| compound | space group | case | expt. | theory | remark | result |
|---|---|---|---|---|---|---|
| MnCdCl4 | - | 2D form, in-plane uniaxial ε = -2%, ⊥ shortest lattice translation | - | GGA-PBE | - | net magnetic moment 0.83 μB per atom |
| CuGaS2 (copper gallium sulfide) | Amm2, No. 38 | - | CuGaS2 (chalcopyrite, I-42d): band gap = 2.4 eV | GGA-PBEsol | - | calculated band gap 0.00 eV |
| CaF2 | Fm-3m | -3% biaxial strain in the (001) plane, other dimensions held | - | GGA-PBEsol | - | energy relative to the unstrained cell 19.25 meV/atom; mean in-plane stress, positive in tension -7.418 GPa |
| TaBa2ScO6 | P4/mmm, No. 123 | - | - | r²SCAN | - | mean electron effective mass 0.61 electron masses |
| ordered Si0.5Sn0.5 | P63/mmc, No. 194 | - | - | GGA-PBEsol | - | volume 21.9 Å³ per atom |
| SiCO4 | P2, No. 3 | +4.5% (001) biaxial strain | - | SevenNet-0 (machine-learned potential) | - | volume 10.6 Å³ per atom |
| Ba2AlTaO6 (barium aluminum tantalate) | Fm-3m, No. 225 | - | - | MACE-MPA-0+D3(BJ) (machine-learned potential) | - | bulk modulus 170 GPa |
| PdPtFeMn | P4mm, No. 99 | - | - | GGA-PBEsol | - | net magnetic moment 0.00 μB per atom |
| Ni3CoGe2Si2 | Pm, No. 6 | - | - | WC | - | density of states within about 0.2 eV of the Fermi level 0.281 states/eV per atom |
| Hf2Pt2S7Se | Cm | - | - | GGA-PBE | - | hole mass (harmonic mean over directions) 1.144 m_e |
| ZrGa2BaO6 | P4/mmm, No. 123 | - | - | WC | - | calculated band gap 1.53 eV |
| ordered Cd0.5Zn0.5Te | P3m1, No. 156 | - | - | PET-MAD-S 1.6 (machine-learned potential) | - | volume 31.8 Å³ per atom |
| InAgAsI | R3m, No. 160 | - | - | SevenNet-l3i5 (machine-learned potential) | - | bulk modulus 32 GPa |
| ordered VZr0.5Ti0.5S4 | - | 2D form | - | GGA-PBE | - | work function 5.82 eV |
| Ga8AgNa | C2/m, No. 12 | - | - | GGA-PBEsol | doubtful | lattice constant a 11.33 Å |
| HfCl4 (hafnium tetrachloride) | P2/c, No. 13 | - | - | PBE+D3(BJ) | - | mean electron effective mass 2.79 electron masses |